DFT results

Calculations on hexagonal barium metatitanate (P6_3/mmc, #194) (under biaxial strain of -3% in the (0001) plane) with rigid-ion Morse (force field) yield an average volume per atom of 12.7 Å³/atom. In the lab, unstrained BaTiO3 (P63/mmc) shows a volume of 13.21 Å³/atom (296 K, diffraction).
With PW91, we obtain for TiWN2 (P-6m2, #187) a computed Eg of 0.00 eV.
Calculations on tellurium(II) iodide (P4_2/mnm, #136) with LDA (VWN) yield a computed minimum direct band gap of 0.633 eV.
Calculations on Lu2RhCoC2 (Pmmm, #47) (under biaxial strain of +0.75% in the (100) plane) with PBEsol yield a density of states N(E) averaged over approximately EF ± 0.2 eV of 0.545 states/eV per atom, a strain energy of 2.023 meV atom⁻¹ and an average in-plane stress (σxx + σyy)/2 (tensile > 0) of 2.916 GPa.
With PBEsol, we obtain for TiZrGeSi3 (C222, #21) a lattice parameter a of 4.963 Å, a b lattice parameter of 8.795 Å, a c lattice constant of 8.497 Å, a mass density of 5.301 g/cm^3 and an average nearest-neighbor distance ⟨dNN⟩ of 2.610 Å.
With PBEsol, we obtain for MnTe (P63/mmc) an avg. Fermi velocity vF of 3.270 10⁵ m/s and a max. atomic spin moment ms of 3.746 μ_B. When it is measured, the ordered moment is 5 μB (NiAs type, for Mn).
Calculations on In3N2P (P3m1, #156) with PBEsol yield an average volume per atom of 18.4 Å³/atom.
Calculations on WMo2Si6 (C222) (+1.5% biaxial strain in the (010) plane) with SevenNet-0 (machine-learned potential) yield an average volume per atom of 13.7 Å³/atom.
With revTPSS, we obtain for MnSiCO (Cm, #8) (under biaxial strain of +1.5% in the (001) plane) a CBM effective mass of 1.18 m0.
With PBE, we obtain for K2ZnO2 (Immm, #71) a ΔEf of -1.26 eV per atom.
With PBEsol, we obtain for W2AlC (P6_3/mmc, #194) (lattice parameters set to V2AlC values) a density of states N(E) averaged over approximately EF ± 0.2 eV of 0.482 states/eV per atom.
With PET-OMat-S (machine-learned potential), we obtain for Al4P2AsSb (Amm2) a lowest q = 0 optical phonon frequency ν_opt (minus sign if imaginary) of 52.78 1/cm.